Calculated properties

According to PBEsol, Mg3TaAu4 [P4/mmm] has a bulk elastic modulus of 114 GPa.
At the r2SCAN level, NaRhS2 [R3m] shows a bulk elastic modulus of 75 GPa.
According to PET-MAD-S 1.6 (machine-learned potential), Ti4C2AsSe [P-6m2, hexagonal] has a bulk elastic modulus of 148 GPa.
At the BEEF-vdW level, LaAl2Si2 [P-3m1, trigonal] shows a bulk elastic modulus of 74 GPa.
Experimentally, AuI (P42/ncm) has a bulk modulus of 18.1 GPa (295 K, synchrotron powder XRD in a diamond-anvil cell to 3.3 GPa). According to HSE06+D3(BJ), AuI [Cmcm, orthorhombic] has a bulk elastic modulus of 17 GPa.
According to MACE-MPA-0 (machine-learned potential), TiCo2P2 [I4/mmm, tetragonal] has a bulk elastic modulus of 207 GPa.
At the r2SCAN level, Cd3PbTe4 [Pm-3m] shows a bulk elastic modulus of 50 GPa.
At the PBEsol level, BaMg2Cu3 [P4/mmm, tetragonal] shows a bulk elastic modulus of 51 GPa.
At the PBEsol level, AlCu5 [P2/m, monoclinic] shows a bulk elastic modulus of 155 GPa.
At the PET-MAD-S 1.6+D3(BJ) (machine-learned potential) level, C5H5FIN [P21/m] (remark: doubtful: it relaxed to a cell whose proportions differ from the given one's by over 8%) shows a bulk elastic modulus of 10 GPa.
According to PET-OMAD-S (machine-learned potential), Rb2ZnGeSe4 [P4/nbm] has a bulk elastic modulus of 23 GPa.
At the PET-MAD-S 1.6 (machine-learned potential) level, Ag5Ge [Amm2] shows a bulk elastic modulus of 87 GPa.